crystal & symmetry & case & theory & result & experiment \\
\hline
UCu2P2O10 & C2/m & +3% biaxial strain in the (010) plane, other dimensions held & DFT-PBEsol & largest on-site spin moment 0.598 Bohr magnetons; strain energy 13.17 meV per atom; direction-averaged in-plane stress σ$_{ip}$ (positive for tension) 5.027 GPa & - \\
RbCrTe2O8 & P-3 & - & TASK & largest on-site spin moment 3.001 Bohr magnetons & - \\
barium scandium iron oxide (Ba$_2$ScFeO$_6$) & P4/mmm & parallel spins & DFT (r2SCAN) & largest on-site spin moment 2.733 Bohr magnetons & - \\
zinc chromium selenide (Zn$_2$CrSe$_4$) & P$\bar{4}$2m & - & M06-SX & largest on-site spin moment 2.771 Bohr magnetons & - \\
calcium manganese oxide (Ca$_2$MnO$_3$) & Immm & under uniaxial strain of +3.6% in the [010] direction, other dimensions fixed & WC & largest on-site spin moment 4.526 Bohr magnetons & - \\
cadmium nickel oxide (CdNiO$_2$) & Pmmm & same cell size and shape as MgNiO$_2$ & TASK & largest on-site spin moment 1.546 Bohr magnetons & - \\
magnesium chromium tantalum nitride (Mg$_2$CrTaN$_4$) & P2/m & under uniaxial strain of +1.5% in the [100] direction, other dimensions fixed & hybrid DFT (HSE06) & largest on-site spin moment 2.809 Bohr magnetons; strain energy 3.057 meV per atom; uniaxial stress (+ tensile, − compressive) 6.752 GPa & - \\
Ni$_2$SiO$_4$ & Fd$\bar{3}$m & ε$_{biax}$ = +3% in the (001) plane, all other strains zero & DFT-PBEsol & largest on-site spin moment 1.560 Bohr magnetons; strain energy 23.35 meV per atom; direction-averaged in-plane stress σ$_{ip}$ (positive for tension) 12.94 GPa & unstrained Ni2SiO4 (Pnma): ordered moment 2.03 μB (for Ni, 2 K, neutron powder diffraction) \\